Computed values

## Hg4SSeTe2 (No. 121)
HSE06 hybrid DFT results
volume: 31.5 Å³ per atom

## Zr2Fe (No. 63)
HSE12s results
remark: doubtful: it relaxed to a cell whose proportions differ from the given one's by over 8%
density of states within about 0.2 eV of the Fermi level: 0.636 states/eV per atom
spin polarisation near the Fermi level: 13.36 %
largest spin moment on one atom: 3.515 μB

## Ir6Cu3MgZn2 (No. 35)
DFT-LDA results
remark: doubtful: it includes the strain energy of another functional's geometry
energy of mixing from Ir2CuZn and Ir2CuMg in the P4mm structure: -8.877 meV/atom

## Hf2PdPt3 (No. 99)
r2SCAN meta-GGA results
resistivity times mean free path, ρλ (along c): 16.08 10⁻¹⁶ Ω m²

## TiTe2 (Pbcn)
HSE12+SOC results
computed band gap: 0.00 eV
expt.: TiTe2 (P-3m1): band gap = 0 eV (metallic, no gap)

## Ti3Cu2NiGaAl2 (Amm2)
DFT (PBEsol) results
density of states within about 0.2 eV of the Fermi level: 0.653 states/eV per atom
shear modulus (Hill average): 68.90 GPa
Young's modulus (Hill average): 178.2 GPa
Poisson's ratio (Hill average): 0.293
longitudinal speed of sound in a polycrystal: 6.279 km/s
transverse speed of sound in a polycrystal: 3.395 km/s

## MgCdSn2Bi4 (No. 82)
r2SCAN meta-GGA results
energy of formation: 0.00 eV per atom

## Mg3Zn2Se5 (No. 119), +2% axial strain in the [110] direction
LDA+U results
energy relative to the unstrained cell: 0.988 meV/atom
uniaxial stress, positive in tension: 0.716 GPa